First-principles data

As measured, LaTe (Fm-3m) has a bulk modulus of 60.6 GPa.
Task: estimate the r2SCAN+rVV10 result for rock-salt LaTe (Fm-3m).
Answer: bulk modulus 61 GPa